When AlIn₂BAs₄ (Amm2) ((001) in-plane biaxial strain of +1.5%) is calculated with r²SCAN, the unit cell dimension a is 4.051 Å, the lattice constant b is 8.095 Å, the lattice constant c is 11.40 Å, the crystal density is 5.039 g/cc, the mean nearest-neighbour distance is 2.344 Å and the shortest B–neighbor distance in the first coordination shell is 2.157 Å.
When CuLuO₂ (P6₃/mmc) is calculated with r²SCAN, the unit cell dimension a is 3.427 Å, the lattice constant c is 11.38 Å, the crystal density is 7.762 g/cc and the mean nearest-neighbour distance is 1.919 Å.
When Na₂KPO₃S (Cm) ((001) in-plane biaxial strain of -0.5%) is calculated with r²SCAN, the unit cell dimension a is 7.634 Å, the lattice constant b is 7.863 Å, the lattice constant c is 5.488 Å, the crystal density is 2.499 g/cc, the mean nearest-neighbour distance is 1.946 Å and the shortest O–neighbor distance in the first coordination shell is 1.534 Å.
When Ge₃Si₆C (Cm) (ε_[001] = +3%, uniaxial) is calculated with r²SCAN, the unit cell dimension a is 12.51 Å, the lattice constant b is 3.741 Å, the lattice constant c is 9.498 Å, the crystal density is 3.449 g/cc, the mean nearest-neighbour distance is 2.232 Å and the shortest C–neighbor distance in the first coordination shell is 2.027 Å.
We ran r²SCAN on Zr2GaSb3 (P-4m2) and found that its unit cell dimension a is 3.933 Å, its lattice constant c is 8.769 Å, its crystal density is 7.559 g/cc, its mean nearest-neighbour distance is 2.916 Å, its shortest Sb–neighbor distance in the first coordination shell is 2.781 Å and its d_max from Sb to its first coordination shell is 3.447 Å.
We ran r²SCAN on ScGe2 (Cmcm) (+1.2% uniaxial strain along [001]) and found that its unit cell dimension a is 3.860 Å, its lattice constant b is 14.98 Å, its lattice constant c is 3.834 Å, its crystal density is 5.700 g/cc, its mean nearest-neighbour distance is 2.693 Å and its shortest Ge–neighbor distance in the first coordination shell is 2.549 Å.
When SnBaK₂I₆ (R3) (ε_[112̄0] = +1.6%, uniaxial) is calculated with HSE06, the unit cell dimension a is 8.717 Å, the lattice constant c is 22.45 Å, the crystal density is 3.655 g/cc, the mean nearest-neighbour distance is 3.293 Å, the shortest Ba–neighbor distance in the first coordination shell is 3.427 Å and the d_max from Ba to its first coordination shell is 3.476 Å.
We ran GGA-PBEsol on Ca3NSb (Pm-3m) (at 1.5 GPa) and found that its unit cell dimension a is 4.765 Å, its crystal density is 3.930 g/cc, its mean nearest-neighbour distance is 2.580 Å, its shortest Ca–neighbor distance in the first coordination shell is 2.382 Å, its d_max from Ca to its first coordination shell is 2.382 Å and its ΔV/V0 is -2.270 %. In experiments on Ca3NSb (Pm-3m) at ambient pressure, a = 4.854 Å (powder X-ray diffraction).
When Cs₂Sr₂PBi (P4mm) is calculated with r²SCAN, the unit cell dimension a is 5.562 Å, the lattice constant c is 8.655 Å, the crystal density is 4.224 g/cc, the mean nearest-neighbour distance is 3.368 Å and the average distance from Bi to its 4 nearest neighbors is 3.361 Å.
We ran GGA-PBEsol on In2AlGaSe6 (P1) and found that its unit cell dimension a is 6.863 Å, its lattice constant b is 6.883 Å, its lattice constant c is 6.931 Å, its crystal density is 5.017 g/cc and its mean nearest-neighbour distance is 2.420 Å.
We ran HSE06+D3 on PtHfSSe₃ (P3m1) ((0001) in-plane biaxial strain of +4.5%) and found that its unit cell dimension a is 3.846 Å, its lattice constant c is 11.23 Å, its crystal density is 7.416 g/cc, its mean nearest-neighbour distance is 2.571 Å, its shortest S–neighbor distance in the first coordination shell is 2.571 Å and its d_max from S to its first coordination shell is 2.571 Å.
We ran r2SCAN+rVV10 on orthorhombic germanium(II) selenide ((001) in-plane biaxial strain of -1.5%) and found that its unit cell dimension a is 10.80 Å, its lattice constant b is 3.743 Å, its lattice constant c is 4.626 Å, its crystal density is 5.383 g/cc, its mean nearest-neighbour distance is 2.547 Å and its shortest Se–neighbor distance in the first coordination shell is 2.547 Å. As measured, GeSe (Pnma) has a = 10.818, b = 3.833, c = 4.388 Å (powder XRD, on the paper's own axes). As measured, unstrained GeSe (Pnma) has a density of 5.6 g/cm³.